Calculated properties

DFT (PBE) predicts that corundum V$_{2}$O$_{3}$(0001) (9.5 Å film) has a net magnetization of 0.60 μ_B/atom.
MACE-MPA-0 (machine-learned potential) predicts that a neutral oxygen vacancy ($\mathrm{V_{O}}$) (site 3 of 4) in Ge1 Mg3 O8 Si1 Zn1 (P3m1, no. 156) (28-atom cell, from the pure elements) has a formation enthalpy of 6.61 eV.
SevenNet-0 (machine-learned potential) predicts that rock salt HfN(001) (Fm-3m, no. 225) (6.8 Å film) has a surface energy σ of 1.33 J/m².
DFT (PBE) gives C1 N1 Ti2 (Imm2, no. 44) an a-axis length of 2.966 Å, a length of lattice vector b of 5.414 Å and a c-axis lattice parameter of 5.141 Å.
DFT (PBE) gives a (001)-oriented slab of Pb (about 7 Å thick, with Ge for the outermost Pb) a WF of 4.04 eV.
In the lab, InSe (R3m) shows a band gap of 1.55 eV (nanostructure, 4 layers, 300 K, Photoluminescence). PBE+D3(BJ) predicts that a 2D sheet of 3R-InSe (2 layers) has a calculated band gap of 1.03 eV.
HSE06@PBE predicts that La1 O3 Y1(010) (P2$_{1}$/m, no. 11) (7.5 Å film) has an E$_{vac}$ − E$_{VBM}$ of 5.35 eV.
DFT (PBEsol) predicts that neutral lithium in an interstitial position ($\mathrm{Li_{i}}$) in Cd1 O6 Sr5 (Pmmm, no. 47) (24-atom cell) has a largest displacement of a host atom of 0.466 Å.
Experiment gives the (110) surface of NiAl (Pm-3m) a work function of 4.81 eV (CsCl structure (B2), (110) face, photoemission low-energy cutoff). DFT (PBEsol) gives B2 NiAl(110) (6.1 Å film) a WF of 4.80 eV.
SevenNet-0 (machine-learned potential) predicts that a chlorine atom occupying a carbon lattice site ($\mathrm{Cl_{C}}$) (site 2 of 2) in Al1 C4 Nb6 Si1 (P-6m2, no. 187) (1 in 16) has an energy of substitution of 0.70 eV.
r2SCAN meta-GGA gives a neutral Te vacancy (next to 3 Bi and 3 Ge) in a sheet of GeBiSbTe4 (28-atom cell, from the pure elements) (remark: doubtful: it includes the strain energy of another functional's geometry) a formation enthalpy of 1.44 eV.
DFT (PBE) predicts that P substituting for Si in 3C-SiC (F-43m) (1 in 16) has an a-axis length of 4.367 Å, an average distance from the dopant site to its 4 nearest neighbors of 1.829 Å and a ΔV/V (per-atom volumes) of -0.831 %.
DFT (PBE) gives Si substituting for Sb in Li2PtSb (F-43m) (1 in 8) an electronic DOS in a window of about ±0.4 eV centered on the Fermi energy of 0.306 states/eV per atom.
DFT (PBE) predicts that Ca1 Ni2 Si2(100) (I4/mmm, no. 139) (6.0 Å film) has a surface energy σ of 1.35 J/m².
DFT (PBEsol) gives a zinc atom occupying an aluminum lattice site ($\mathrm{Zn_{Al}}$) (site 3 of 3) in Al7 Te10 (R32, no. 155) (1 in 14) an a-axis length of 14.41 Å, a c-axis lattice parameter of 17.78 Å, an average distance from the dopant site to its 4 nearest neighbors of 2.609 Å and a ΔV/V (per-atom volumes) of -0.267 %.
As measured, MoN (phase not stated) has a work function of 5.33 eV (capacitor top electrode material). r2SCAN meta-GGA predicts that the (10-10) surface of MoN (P63/mmc) (12.4 Å film) has a WF of 4.82 eV.
Experiment gives bulk NiO (Fm-3m) a band gap of 4.2 eV (probably from optical gap). revPBE gives rock salt NiO(001) (8.4 Å film) (remark: not the ground state) a calculated band gap of 0.00 eV.
MACE-MPA-0 (machine-learned potential) predicts that full-Heusler Co$_{2}$MnGa(110) (8.1 Å film) has a surface energy σ of 1.98 J/m².
r2SCAN meta-GGA gives B2 RuTi(110) (Pm-3m, no. 221) (8.6 Å film) a WF of 4.62 eV.
r2SCAN+rVV10 predicts that Al4 Ti1(100) (C2/m, no. 12) (7.2 Å film) has an electronic DOS in a window of about ±0.2 eV centered on the Fermi energy of 0.665 states/eV per atom.
HSEsol gives Al1 In1 N4 Sc2(11-20) (P3m1, no. 156) (3.5 Å film) an E$_{vac}$ − E$_{VBM}$ of 5.20 eV.
In experiments on Si (Fd-3m), the band gap is 1.12 eV (cubic, 298 K). mBJ predicts that Si has a calculated widest gap in the density of states around E$_{F}$ of 1.316 eV and a calculated electronic gap between occupied and empty levels of 1.316 eV.
Experiment gives InAs (wurtzite, P63mc) a band gap of 0.44 eV (nanostructure, 300 K, polarized photocurrent spectroscopy). PBE+D3(BJ) predicts that the (10-10) surface of wurtzite InAs (P63mc) (7.4 Å film) has a calculated band gap of 0.83 eV.
AM05 gives the (100) surface of PtPdGe2 (Pmn21) (7.3 Å film) an electronic DOS in a window of about ±0.2 eV centered on the Fermi energy of 0.427 states/eV per atom.